Calculated properties

Formula; Symmetry; Case; Method; Remark; Calculated bandgap energy [eV]; measured
ordered HgSe0.2Te0.8; I-4m2, #119; +1.8% shear deformation between [001] and [110]; HSE06; -; 0.00; -
CuSiO3; Pmma, #51; -; PBE0; not the ground state; 4.53; CuSiO3 (dehydrated dioptase, R-3): band gap 3.52 eV (powder, 300 K, UV-VIS reflectance)
stannite Cu2HgGeS4; I-42m; -; HSE06; -; 1.18; Cu2HgGeS4 (high-temperature orthorhombic, Pmn21): band gap 1.6 eV
PtPd3Ga4; R3, #146; -; LDA; -; 0.00; -